{"compound": "rock-salt GaAs", "space_group": "Fm-3m, #225", "method": "GFN1-xTB (tight binding)", "shear modulus (Hill average) [GPa]": 19.30, "Young's modulus (Hill average) [GPa]": 52.92, "elastic constant C11 [GPa]": 111.9, "elastic constant C12 [GPa]": 46.49, "elastic constant C44 [GPa]": 13.37, "Poisson's ratio (Hill average)": 0.371, "expt.": "GaAs (F-43m): shear modulus = 46.6 GPa, Young's modulus = 117 GPa, Poisson's ratio = 0.244 (isotropic average of measured elastic constants)"}
{"compound": "Br3 Cl3 Cs2 Cu2", "space_group": "Fmm2, #42", "method": "PBEsol", "energy of formation [eV/atom]": -1.15}
{"compound": "Co2 Mg1 O3", "space_group": "Imm2, #44", "method": "PBEsol", "remark": "not the ground state", "net moment [μB/atom]": 1.00}
{"compound": "6H-ZnS", "space_group": "P63mc, #186", "method": "PBE+D3(BJ)", "computed band gap [eV]": 2.37, "expt.": "band gap = 3.84 eV (6H)"}
{"compound": "Au5Pd3Sn8", "space_group": "P-3m1", "system": "+0.75% biaxial strain in the (0001) plane", "method": "r2SCAN", "volume [Å³/atom]": 21.9}
{"compound": "MoCr3", "space_group": "Cmmm", "system": "+3% uniaxial strain along [010]", "method": "SevenNet-l3i5 (machine-learned potential)", "volume [Å³/atom]": 12.9}
{"compound": "P1 Pb1", "space_group": "P4/mmm, #123", "method": "r2SCAN", "remark": "doubtful", "mean Fermi velocity [10⁵ m/s]": 11.22}
{"compound": "stannite Cu2HgSnSe4", "space_group": "I-42m, #121", "method": "PBEsol", "lattice constant a [Å]": 5.824, "lattice constant c [Å]": 11.42, "density [g/cm³]": 6.533, "mean distance to the nearest neighbour [Å]": 2.452, "expt.": "a = 5.814 Å (tetragonal), density = 6.45 g/cm³ (tetragonal)"}